DFT results

crystal & space group & case & theory & remark & result & experiment \\
\hline
tetragonal CsSb$_4$Ta$_{14}$W$_{20}$ & P4/mmm & - & r2SCAN & - & ρ$_{calc}$ 15.23 g/cm3; energy relative to competing phases 33 meV atom⁻¹; E$_{coh}$ per atom 7.35 eV atom⁻¹; total DOS at the Fermi energy 0.34 per eV per atom & - \\
rhombohedral Ba$_8$Bi$_3$Pt$_3$(10-11) slab & R3 & - & r2SCAN+rVV10 & - & γ$_{surf}$ 0.61 J m⁻² & - \\
trigonal I$_6$PbSn$_2$ & P-31m & Tl-for-Pb substitution ($\mathrm{Tl_{Pb}}$) & the study of a defect (r2SCAN+rVV10, along one configuration coordinate) & relaxed again to a c axis 8% shorter than its try's & defect emission linewidth (FWHM) at T = 300 K 0.38 eV; total Huang-Rhys (HR) factor of the defect centre 38.8 & - \\
triclinic H$_3$O$_9$P$_7$(001) slab & P-1 & - & r2SCAN & - & γ$_{surf}$ 0.02 J m⁻² & - \\
SnTa2TeO10 & P1 & - & r2SCAN & - & magnetic moment per atom 0.00 μB per atom & - \\
trigonal KLi$_5$Nb$_6$O$_{12}$ & P31m & - & r2SCAN & - & calculated band gap 0.77 eV & - \\
rhombohedral PbSb$_2$Te$_4$(0001) slab & R-3m & - & r2SCAN+rVV10 & - & E$_{vac}$ − E$_{VBM}$ 5.28 eV & - \\
BiAlO3 & P21/c & - & r2SCAN+rVV10 & - & calculated band gap 3.06 eV & - \\
GeO2 & I4/m & - & r2SCAN & - & incompressibility 188 GPa & GeO2 (P42/mnm): bulk modulus 259 GPa (single crystal, ultrasonics) \\
orthorhombic Hf$_4$N$_2$Zn & Cmcm & - & r2SCAN & - & E$_{form}$ -1.24 eV atom⁻¹ & - \\
monoclinic Ga$_4$O$_{15}$Si$_3$SnZn & P2$_1$/m & - & HSE06 & - & cell volume per atom 11.9 A^3/atom & - \\
Re3OsAl4Si4 & P4mm & - & r2SCAN & - & cell volume per atom 13.5 A^3/atom & - \\
hexagonal Au$_2$Bi$_2$In & P6$_3$/mmc & - & r2SCAN+rVV10 & - & ρ$_{calc}$ 11.93 g/cm3; energy relative to competing phases 92 meV atom⁻¹; E$_{coh}$ per atom 3.09 eV atom⁻¹; total DOS at the Fermi energy 0.37 per eV per atom & - \\
trigonal Ag$_3$LuS$_6$Sc$_2$(10-10) slab & P31m & - & r2SCAN & - & γ$_{surf}$ 0.62 J m⁻² & - \\
InSi18As6 & C2/m & - & r2SCAN & - & equilibrium crystal shape (ECS) elongation 1.04; equilibrium crystal shape (ECS) flatness 8.87; proportion of the equilibrium particle surface occupied by the dominant facet type 83 %; ECS sphericity 0.46 & - \\
orthorhombic CsNb$_2$O$_4$ & Pmm2 & compare: mixture & RPBE & - & bandgap computed using the RPBE functional 0.00 eV & - \\